PdGeS3 in Cmc21; r²SCAN+rVV10; mean atomic volume 21.4 A^3/atom
AlCa$_{6}$Ga$_{2}$Ir$_{6}$ in Immm, #71; PET-OMat-S (machine-learned potential); mean atomic volume 20.8 A^3/atom
As$_{2}$LaU in P4/mmm, #123; PBEsol; mean atomic volume 25.5 A^3/atom
Mo$_{6}$Ni$_{7}$ in R$\bar{3}$m, #166; PBEsol; mean atomic volume 12.5 A^3/atom
Mg$_{4}$O$_{16}$STe$_{3}$ in P$\bar{4}$3m, #215; SevenNet-l3i5 (machine-learned potential); mean atomic volume 25.3 A^3/atom
Cs$_{3}$H$_{6}$Ir in Fm$\bar{3}$m, #225; SevenNet-l3i5+D3(BJ) (machine-learned potential); mean atomic volume 18.1 A^3/atom
BeHg2S3 in Cmc21; HSE06; mean atomic volume 21.2 A^3/atom
Zr4Ir3PtGa2Al2 in Imm2; PET-OMAD-S (machine-learned potential); mean atomic volume 17.0 A^3/atom
Al$_{3}$CoNi$_{2}$Zr$_{3}$ in P$\bar{6}$2m, #189; r2SCAN; mean atomic volume 15.8 A^3/atom
Mn4Ir3PtSn4 in P-43m; PET-OMat-S (machine-learned potential) (remark: not the ground state); mean atomic volume 19.5 A^3/atom
GePb$_{2}$Se$_{4}$ in Ama2, #40; PET-OMAD-S (machine-learned potential); mean atomic volume 27.2 A^3/atom
YAlN2 in Pna21; r2SCAN; mean atomic volume 13.7 A^3/atom
Rb$_{2}$S$_{2}$Se$_{2}$SrZn$_{2}$ in Cm, #8; r2SCAN; mean atomic volume 28.2 A^3/atom
Cd2ZnHg3S5Te in P1; HSE06; mean atomic volume 26.2 A^3/atom
GaLa$_{2}$Se$_{4}$Y$_{3}$ in Cm, #8; PET-OMAD-S (machine-learned potential); mean atomic volume 25.4 A^3/atom
Ir$_{2}$O$_{6}$Y in P$\bar{3}$1m, #162; r2SCAN (remark: not the ground state); mean atomic volume 12.5 A^3/atom
Hf$_{3}$MnN in Cmcm, #63; SevenNet-0 (machine-learned potential) (remark: doubtful: it relaxed to a cell whose proportions differ from the given one's by over 8%); mean atomic volume 15.8 A^3/atom
Mg4In2AsPN8 in Pm; vdW-DF-cx; mean atomic volume 12.8 A^3/atom
Cl$_{3}$IK$_{4}$ in Pm$\bar{3}$m, #221; PBEsol; mean atomic volume 34.3 A^3/atom
SrTl2O2 in R-3m; r²SCAN+D4; mean atomic volume 20.9 A^3/atom
C14 Laves phase EuMg$_{2}$; PET-OMat-S (machine-learned potential); mean atomic volume 28.7 A^3/atom [lab value: volume 30.40 Å³/atom (diffraction)]
As$_{2}$CaO$_{8}$Sr$_{2}$ in R$\bar{3}$m, #166; MACE-MPA-0 (machine-learned potential); mean atomic volume 14.1 A^3/atom
Br$_{2}$Cl$_{2}$MgRb$_{2}$ in I4/mmm, #139; PBEsol; mean atomic volume 30.0 A^3/atom
In4AlAs5 in I-4; MACE-MPA-0+D3(BJ) (machine-learned potential); mean atomic volume 27.4 A^3/atom